DFT results

compound	symmetry	case	method	atomic volume [A^3/atom]	expt.
GePdPt₃Si₃	Pm, no. 6	under biaxial strain of +3% in the (100) plane	DFT (PBEsol)	16	-
BeCd₄Se₂Te₃	Cm, no. 8	uniaxially strained by -1% along [001]	DFT (PBEsol)	29	-
MnO₄Ti	Cmmm, no. 65	-	DFT (PBE)	10	-
KLaO₆Ti₂	P4/mmm, no. 123	P4/mmm-ordered, unlike-pair fraction 33%	DFT (r2SCAN)	12	-
La3YO6	P3m1	-0.5% biaxial strain in the (0001) plane	PET-MAD-S 1.6 (machine-learned potential)	16	-
HfN₂Ti	P4/nmm, no. 129	-	PET-MAD-S 1.6 (machine-learned potential)	11	-
Al₃N₄Y	R-3m, no. 166	-	DFT (PBE)	10	-
CrPCl	P3m1	-	DFT (LDA)	17	-
CHf₆O	P312, no. 149	-	DFT (PBEsol)	17	-
Ba3TaTi2O9	P4/mmm	-1% uniaxial strain along [110]	MACE-MPA-0 (machine-learned potential)	14	-
ZrTaMn	Imma	-	PET-OMAD-S (machine-learned potential)	17	-
Ge₂PbSi	P1, no. 1	-	PET-OMat-S (machine-learned potential)	27	-
gadolinium manganite	Pnma, no. 62	-	PBE+U	12	volume 11.59 Å³/atom (diffraction)
S₆SeZn₇	R3m, no. 160	-	DFT (LDA)	19	-
CdHgS₂	P-6m2, no. 187	-	rev-vdW-DF2	28	-
lutetium oxyselenide	P-3m1, no. 164	-	CHGNet 0.3.0 (machine-learned potential)	16	-